| Compound | Symmetry | System | Method | Remark | Result | measured |
|---|---|---|---|---|---|---|
| anti-K2NiF4-type Bi2Ca4O | - | - | HSE06 | - | theoretical least direct gap 1.74 eV | - |
| ThScN2 | R-3m | (10-14) facet | r²SCAN | - | work function 1.91 eV | - |
| ScTlS2 | P-3m1 | (0001) facet, another cut | r2SCAN+rVV10 | may be polar | surface energy 0.85 J/m2 | - |
| InZn2LiO4 | I-4 | (102) facet | r2SCAN+rVV10 | - | semilocal ionisation energy 6.26 eV; semilocal electron affinity 4.77 eV | - |
| NbNaO2 | P63/mmc | - | r2SCAN+rVV10 | - | density 5.70 g/cm³; energy above competing phases -103 meV/atom; cohesive energy 5.91 eV/atom | - |
| TaCs3S4 | I-43m | - | r2SCAN+rVV10 | - | energy of formation -1.48 eV/atom | - |
| BiRhLi | F-43m | - | r2SCAN+rVV10 | - | density 8.91 g/cm³; energy above competing phases 179 meV/atom; cohesive energy 3.55 eV/atom; states at Fermi level 0.60 per eV per atom | - |
| BeAl2S4 | Fd-3m | - | HSE06 | - | theoretical least direct gap 3.21 eV | - |
| Au3Y2BaGe3 | P-3m1 | - | PBE | - | net moment 0.00 μB/atom | - |
| cesium tetrafluoroaluminate (CsAlF4) | P-62m | - | r²SCAN | - | net moment 0.00 μB/atom | - |
| α-magnesium pyrophosphate | - | - | r²SCAN | - | energy of formation -2.77 eV/atom | - |
| PdCaF4 | I4/mcm | - | r²SCAN | - | density 4.59 g/cm³; energy above competing phases 7 meV/atom; cohesive energy 4.44 eV/atom | density = 4.58 g/cm³ (KBrF4 type, X-ray) |
| Ta4ZrB10 | P6/mmm | - | r²SCAN | - | density 10.96 g/cm³; energy above competing phases 45 meV/atom; cohesive energy 7.39 eV/atom; states at Fermi level 0.26 per eV per atom | - |
| Rb2SiF6 | Fm-3m | - | r²SCAN | - | density 3.50 g/cm³; energy above competing phases -85 meV/atom; cohesive energy 4.67 eV/atom | density = 3.3383 g/cm³ (293 K) |
| silver selenate (Ag2SeO4) | Fddd | - | r²SCAN | - | theoretical band gap 0.91 eV | - |
| BeZnSr2O4 | I-4 | - | r²SCAN | - | theoretical band gap 3.77 eV | - |
| MgCr2Ge2 | I4/mmm | - | PBE | - | largest atomic moment 2.05 μB; magnetisation 0.00 T; size of the spin polarisation at Fermi level 0.0 %; lead of parallel spins over the best other order -104 meV per magnetic atom | - |
| Si: silicon with 1 As and 1 B added, and 3 Si removed, structure 57ee57 | - | - | r²SCAN | - | energy from the start -0.52 eV | - |
| Pd3ScH | Pm-3m | (111) facet | r2SCAN+rVV10 | - | surface energy 1.43 J/m2 | - |
| Ta-doped WS2 (10^18 cm⁻³) grown at 650 °C with an anion share of 0.3 | - | - | Our DFT code (r2SCAN) | in holes, at the solubility limit | log10 of the doping limit per cm³ 20.48 | - |
| thorium oxysulfide (ThOS) | P4/nmm | - | HSE06 | - | theoretical band gap 2.00 eV | band gap = 2.22 eV (single crystal, single-crystal optical absorption) |
| PbAu2Np | Fm-3m | - | r²SCAN | - | largest atomic moment 3.73 μB; magnetisation 0.49 T; size of the spin polarisation at Fermi level 6 %; lead of parallel spins over the best other order 300 meV per magnetic atom | - |
| V2La3N6 | I4/mmm | - | r²SCAN | - | energy of formation -1.53 eV/atom | - |
| ZnSe, doped with 10^17.7 cm⁻³ Li, grown at 1000 °C with anion share 1 | - | - | VASP (PBEsol) | - | log10 of the holes per cm³ 18.29; log10 of the compensating charge per cm³ 15.91; supersaturation -1.09 eV | - |
| Nb-doped MoS2 (10^20.32 cm⁻³) grown at 1100 °C with an anion share of 0.85 | - | - | HSE06 defect energies with mass action | - | log10 of the holes per cm³ 19.59; supersaturation -0.365 eV | - |
| Sc2Ir3Si | P63/mmc | - | r²SCAN | - | net moment 0.00 μB/atom | - |
| lanthanum oxytelluride (La2O2Te) | I4/mmm | - | r2SCAN+rVV10 | - | volume 22.1 Å³/atom | volume = 22.26 Å³/atom (diffraction) |
| CdTe, doped with 10^19.2 cm⁻³ As and 10^18.8 cm⁻³ Cl, grown at 1000 °C with anion share 0.3 | - | - | HSE (33% exact exchange) with PBEsol spin-orbit shift | - | acceptor level 0.0821 eV | - |
| PdBaH | Cmcm | (111) facet | r²SCAN | - | ionization energy 3.32 eV | - |
| thallium oxyfluoride (TlOF) | Pmmn | - | r2SCAN+rVV10 | - | density 9.59 g/cm³; cohesive energy 3.40 eV/atom; states at Fermi level 0.023 per eV per atom | TlOF (cubic, I213): density = 9.9 g/cm³ |
| lithium imide (Li2NH) | Pnma | ion: Li, by: vacancy, directions: 3 | r2SCAN+rVV10 (on a learned potential's structures, which DFT didn't relax again where its forces were small, with any size correction from that potential's own relaxations) | - | migration barrier for Li by vacancies in all three directions 0.41 eV | - |
| GaKH2 | Pnma | - | r²SCAN | - | net moment 0.00 μB/atom | - |